Calculated properties

PBE run on CePd4Al8 (I4/mmm) finished: crystal density = 6.02 g/cm^3, E_hull (compound itself excluded from the hull) = 38 meV per atom, cohesive energy of the solid = 4.28 eV/atom, density of states at the Fermi level = 0.81 per eV per atom
r2SCAN run on strontium metaniobate (SrNb2O6) (Pbcn) finished: calculated smallest direct band-gap energy Eg,dir = 4.26 eV; vs measured: SrNb2O6 (P21/c): band gap 4.18 eV (powder, UV-vis diffuse reflectance absorption edge)